First-principles data

| Compound | Space group | experiment | Functional | Remark | Highest-frequency Γ mode without LO–TO splitting [cm^-1] |
|---|---|---|---|---|---|
| AlWCN | P3m1 | - | PET-OMat-S (machine-learned potential) | without LO-TO splitting | 724 |
| ZnSiSb2 | R3m, #160 | - | DFT-PBEsol | without LO-TO splitting | 359 |
| PdNiIn3 | P3m1 | - | PET-OMat-S (machine-learned potential) | without LO-TO splitting | 195 |
| ZrTiSi2 | P21/m | - | DFT (LDA) | without LO-TO splitting | 428 |
| MgGeN2 | P3m1 | - | DFT-PBEsol | without LO-TO splitting | 832 |
| Au3AgIn | P3m1, #156 | - | PET-OMAD-S (machine-learned potential) | without LO-TO splitting | 157 |
| Hf5ZrN6 | P-62m, #189 | - | DFT-PBE | without LO-TO splitting | 631 |
| Pd2Ni5 | C2/m, #12 | - | PET-OMat-S (machine-learned potential) | without LO-TO splitting | 272 |
| LiBiCl2Br2 | Cmmm | - | r2SCAN+rVV10 | without LO-TO splitting | 269 |
| MoAl2 | Cmmm | - | SevenNet-l3i5 (machine-learned potential) | without LO-TO splitting | 366 |
| WMoSi4 | Cmmm | - | SevenNet-l3i5 (machine-learned potential) | without LO-TO splitting | 477 |
| Sn2NBr | Pmn2_1, #31 | - | PBE+D3(BJ) | without LO-TO splitting | 499 |
| ZnSnBi2 | R3m, #160 | - | DFT-PBEsol | without LO-TO splitting | 183 |
| Fe2Co5 | C2/m, #12 | - | EAM (force field) | without LO-TO splitting | 292 |
| Bi2Sb2Se3Te3 | Cm, #8 | - | PET-OMAD-S+D3(BJ) (machine-learned potential) | without LO-TO splitting | 176 |
| graphite (C) | P63/mmc | highest zone-centre phonon = 1588 cm⁻¹ (hexagonal graphite, infrared spectroscopy) | r2SCAN+rVV10 | without LO-TO splitting | 1602 |